Computed values

cubic NbRhCo₄ (F-43m) by DFT-r2SCAN (remark: doubtful; without LO-TO splitting) → top optical phonon 346 cm-1
monoclinic hafnium(IV) nitride (C2/m), -1.5% biaxial strain in the (001) plane by DFT (LDA) → volume 12 Å³/atom; vs experiment: unstrained Hf3N4 (I-43d): volume 10.75 Å³/atom (diffraction)
tetragonal SrMgAgSn₂ (I-4m2) by DFT-HSE06 → energy of formation -0.4 eV/atom
monoclinic Ir₂Au₅ (C2/m) by PET-OMAD-S (machine-learned potential) → bulk modulus 203 GPa
TiRhCu2 (I4/mmm) by DFT (LDA) → energy of formation -0.4 eV/atom
orthorhombic ZrGe₂C₃ (Imm2) by DFT-PBEsol → energy of formation 0.4 eV/atom
tetragonal Sr₂In (I4/mmm) by PET-MAD-S 1.6 (machine-learned potential) → lowest optical phonon at the zone centre (negative if imaginary) 72.92 cm⁻¹
Cd3Zn4Te7 (R3m) by AK13 → calculated smallest direct gap 1.824 eV